Calculated properties

With revPBE+D3(BJ), we obtain for BaSr3Si4N8 [Cm] (ε_biax = +1.5% in the (001) plane) an electron effective mass of 0.43 mₑ.

Calculations on HfTiGe2 [Pmma] (-3.6% [001] uniaxial strain) with PBEsol yield a volume of 16.6 Å3/atom.

With PBEsol, we obtain for 2H-ScCuO2 (ε_biax = -0.8% in the (0001) plane) a calculated band-gap energy of 2.31 eV. As measured, unstrained ScCuO2 (phase not stated) has an optical gap of 3.3 eV.

Calculations on AuGaTe2 [P3m1] with PET-MAD-S 1.6 (machine-learned potential) yield a volume of 30.9 Å3/atom.

With PBE+D3(BJ), we obtain for ZrSnS3Se [P3m1] a crystal density of 4.722 g/cm^3, an average nearest-neighbor distance ⟨dNN⟩ of 2.620 Å, an a of 3.595 Å, a unit-cell edge length c of 12.10 Å and an average distance from the Zr site to its 6 nearest neighbors of 2.638 Å.

Calculations on HfZrCoP [P21/m] (-2.25% uniaxial strain along [100]) with PET-OMat-S (machine-learned potential) yield a total energy per atom referenced to zero strain of 5.023 meV/atom and a σ_uniaxial (tensile > 0) of -4.380 GPa.

Calculations on Ni4AgCuSn2 [P4/mmm] with PBE yield an a of 4.223 Å, a unit-cell edge length c of 6.351 Å, a crystal density of 9.434 g/cm^3, an average nearest-neighbor distance ⟨dNN⟩ of 2.616 Å, a d_min(Sn–first shell) of 2.589 Å and a distance from Sn to its farthest first-shell neighbor of 3.176 Å.

With PBEsol, we obtain for HfTiV2O8 [C222] ((010)-plane biaxial strain: -1.5%, cell clamped out of plane) a magnetization M of 0.16 μB/atom.

Calculations on BAs [Fmm2] with rev-vdW-DF2 (remark: doubtful) yield a lattice constant b of 7.574 Å.

Calculations on Al3BN4 [P-43m] (+2.4% biaxial strain in the (001) plane) with GW (G0W0 from PBEsol) yield a calculated direct gap Eg,dir of 4.389 eV.

Calculations on RuCoNiGe6 [C2/c] with MACE-MPA-0 (machine-learned potential) yield a modulus of rigidity (Hill average) of 32.35 GPa, a modulus of elasticity (Hill average) of 89.31 GPa, a largest normal-mode wavenumber at the simulation cell's Brillouin-zone center of 217.1 cm^-1 and a ΔE vs. Imm2 order of 1.041 meV/atom.

With HSE06@PBE, we obtain for GaAlAs2 [P3m1] a calculated band-gap energy of 1.25 eV.

Calculations on PdCdSi [Fmmm] with PBEsol yield a crystal density of 8.196 g/cm^3, an average nearest-neighbor distance ⟨dNN⟩ of 2.644 Å, an a of 5.470 Å, a lattice constant b of 7.935 Å, a unit-cell edge length c of 9.221 Å and an average distance from the Pd site to its 10 nearest neighbors of 2.685 Å.

With revPBE, we obtain for Ge2VSbTe5 [P3m1] (ε_biax = -1.6% in the (0001) plane) a density of states within about 0.2 eV of the Fermi energy of 0.442 states/eV per atom, a spin polarization ratio near the Fermi energy of 90.29 % and a largest single-site spin moment (m_max) of 2.141 Bohr magnetons.

With MEAM (force field), we obtain for wurtzite aluminum nitride [P63mc] (-2.4% [11-20] uniaxial strain) a total energy per atom referenced to zero strain of 3.945 meV/atom and a σ_uniaxial (tensile > 0) of -5.280 GPa.

With PBE, we obtain for wurtzite aluminum antimonide an elastic modulus C33 of 106.1 GPa, an elastic modulus C44 of 23.15 GPa, a Poisson's ratio (Hill) of 0.257, an estimated Vickers hardness (empirical correlation) of 4.303 GPa, a polycrystalline longitudinal sound velocity of 4.607 km/s and a speed of sound (shear waves, polycrystal) of 2.634 km/s. In experiments on AlSb (F-43m), the Poisson's ratio is 0.268 (isotropic average of measured elastic constants), the Knoop hardness is 4 GPa, the longitudinal speed of sound is 4.85 km/s (298 K) and the transverse speed of sound is 2.84 km/s.

With PBEsol, we obtain for Ag4TiSe2S2 [P-421m] an enthalpy of formation of -0.43 eV/atom.

With PBE, we obtain for aluminum tantalate [R-3m] a lowest zone-centre optic mode frequency (negative when imaginary) of -120.4 cm^-1.

Calculations on Ti2SiGeO8 [Immm] (ε_biax = +0.5% in the (001) plane) with r²SCAN yield an electron effective mass of 0.74 mₑ.

With SevenNet-0+D3(BJ) (machine-learned potential), we obtain for In2GaAlO6 [R3] (+3% biaxial strain in the (10-10) plane) a total energy per atom referenced to zero strain of 15.88 meV/atom and a direction-averaged in-plane stress σip (positive for tension) of 7.414 GPa.

With PBE, we obtain for Ti3C2Ge MAX phase (ε_biax = -1.5% in the (0001) plane) a density of states within about 0.4 eV of the Fermi energy of 0.306 states/eV per atom.

Calculations on Ag2SeBr6 [Fm-3m] with LDA yield an electron effective mass of 0.24 mₑ.

With PET-MAD-S 1.6 (machine-learned potential), we obtain for beta-gallium selenide (remark: doubtful: it includes the strain energy of another functional's geometry) an enthalpy of formation of -0.69 eV/atom. When GaSe (phase not stated) is measured, the formation enthalpy is -161.2 kJ/mol.

With PBEsol, we obtain for Sr2RuNbO6 [I4/m] (-0.75% biaxial strain in the (001) plane) a volume of 12.2 Å3/atom.

With LDA, we obtain for barium titanate [Amm2] (ε_biax = +3.6% in the (001) plane) an a of 4.065 Å, a lattice constant b of 5.789 Å, a unit-cell edge length c of 5.506 Å, a crystal density of 5.978 g/cm^3, an average nearest-neighbor distance ⟨dNN⟩ of 2.059 Å and a d_min(Ti–first shell) of 1.857 Å. Measurements on BaTiO3 (Amm2) find a = 3.99, b = 5.669, c = 5.682 Å (diffraction, on the paper's own axes). Measurements on unstrained BaTiO3 (P4mm) find a density of 6.02 g/cm³ (300 K).

Calculations on a freestanding sheet of WSeTe (ε_biax = +2% in plane) with MS2 (remark: doubtful) yield a VBM depth below vacuum of 4.84 eV.

With PBE+D3(BJ), we obtain for Re2S3Se [P-6m2] an enthalpy of formation of -0.31 eV/atom.

Calculations on ScNbVMo [Pm] (+2.25% strain along [100], no Poisson relaxation) with PBE yield a density of states within about 0.2 eV of the Fermi energy of 1.347 states/eV per atom, an avg. Fermi velocity vF of 2.642 10⁵ m/s, a total energy per atom referenced to zero strain of 4.544 meV/atom and a σ_uniaxial (tensile > 0) of 3.796 GPa.

With PBEsol, we obtain for layered perovskite potassium tetrafluoromanganate(II) a largest single-site spin moment (m_max) of 4.478 Bohr magnetons. Experimentally, K2MnF4 (I4/mmm) has an ordered moment of 4.5 μB (tetragonal, for Mn, neutron diffraction).

Calculations on GeSiN2O [Cm] (ε_biax = -3.6% in the (001) plane) with PBEsol (remark: doubtful) yield a d_min(Ge–first shell) of 1.765 Å.

Calculations on In2GaAlSb4 [Pmm2] (+2% [010] uniaxial strain) with PBE0@PBE yield a calculated direct gap Eg,dir of 1.431 eV.

With PBE, we obtain for BaNb2P2O11 [R-3m] an enthalpy of formation of -2.67 eV/atom.